First-principles data

rSCAN predicts that iron (Fm-3m, cubic) has a density of states within about 0.2 eV of the Fermi level of 1.595 states/eV per atom and a mean Fermi velocity of 3.812 10⁵ m/s.

LDA (VWN) gives Pt₂CuAl₂ (P3m1, trigonal) a density of states within about 0.2 eV of the Fermi level of 0.456 states/eV per atom.

GFN1-xTB (tight binding) gives a 2D form of niobium disulfide a density of states within about 0.2 eV of the Fermi level of 1.171 states/eV per atom.

GGA-PBE gives NbSSe (P-3m1, trigonal) a density of states within about 0.2 eV of the Fermi level of 0.890 states/eV per atom.

r2SCAN+rVV10 gives ordered Sn₀.₄Si₀.₆C (R3m, rhombohedral) (constrained to the Ge₂Si₃C₅ lattice) a density of states within about 0.2 eV of the Fermi level of 0.149 states/eV per atom.

optB86b-vdW gives TiMoGe₂Si₂ (C2, monoclinic) ((100) plane strained biaxially by +2.4%) a density of states within about 0.2 eV of the Fermi level of 0.447 states/eV per atom.

optB86b-vdW predicts that Nd2CuO4-type La₂PdO₄ (remark: doubtful) has a density of states within about 0.2 eV of the Fermi level of 0.331 states/eV per atom.

DFT-LDA gives a 2D form of iron selenide (remark: doubtful) a density of states within about 0.2 eV of the Fermi level of 0.695 states/eV per atom.

GGA-PBE predicts that ordered W₀.₅Mo₀.₅N (P-3m1, trigonal) has a density of states within about 0.2 eV of the Fermi level of 0.454 states/eV per atom and a mean Fermi velocity of 7.190 10⁵ m/s.

GGA-PBEsol predicts that Ge₅C₃ (Cm, monoclinic) ((001) plane strained biaxially by +3%) has a density of states within about 0.2 eV of the Fermi level of 0.114 states/eV per atom and a mean in-plane stress, positive in tension of 6.006 GPa.

DFT-LDA gives KFeF3 (Pm-3m) a density of states within about 0.2 eV of the Fermi level of 0.741 states/eV per atom, a spin polarisation near the Fermi level of -100 % and a largest spin moment on one atom of 3.388 μB. In the lab, KFeF3 (Pm-3m) shows an ordered moment of 4.4 μB (perovskite, for Fe, neutron diffraction).

DFT-LDA gives a 2D form of ZrVSe₂Te₂ (remark: doubtful) a density of states within about 0.2 eV of the Fermi level of 0.624 states/eV per atom.

GGA-PBEsol predicts that HfMo₃N₄ (P-3m1, trigonal) (under biaxial strain of -4.5% in the (0001) plane, other dimensions fixed) has a density of states within about 0.2 eV of the Fermi level of 0.321 states/eV per atom, an energy relative to the unstrained cell of 111.0 meV/atom and a mean in-plane stress, positive in tension of -42.89 GPa.

GGA-PBE gives fluorite-type Al₂Cu (Fm-3m, cubic) a density of states within about 0.2 eV of the Fermi level of 0.282 states/eV per atom, a mean Fermi velocity of 11.40 10⁵ m/s, a shear modulus (Hill average) of 55.63 GPa, a Young's modulus (Hill average) of 140.4 GPa, an elastic constant C11 of 160.7 GPa and an elastic constant C12 of 67.27 GPa. In experiments on Al2Cu (I4/mcm), the shear modulus is 41.4 GPa (4.2 K, ultrasonic pulse-echo). In experiments on Al2Cu (theta phase, I4/mcm), the Young's modulus is 109.9 GPa (4.2 K, pulse-echo-overlap ultrasound).

GGA-PBEsol gives Ag (Fm-3m) a density of states within about 0.2 eV of the Fermi level of 0.263 states/eV per atom, a mean Fermi velocity of 14.19 10⁵ m/s, a shear modulus (Hill average) of 35.39 GPa, a Young's modulus (Hill average) of 96.57 GPa, an elastic constant C11 of 143.9 GPa and an elastic constant C12 of 106.2 GPa. Measurements on Ag (Fm-3m) find a shear modulus of 30.3 GPa (fcc), a Young's modulus of 75 GPa (annealed), a C11 of 124 GPa (single crystal, 300 K) and a C12 of 93 GPa (cubic, single crystal, 298 K, adiabatic).

WC predicts that ZrTi2PtSi4 (Pm) has a density of states within about 0.2 eV of the Fermi level of 0.577 states/eV per atom.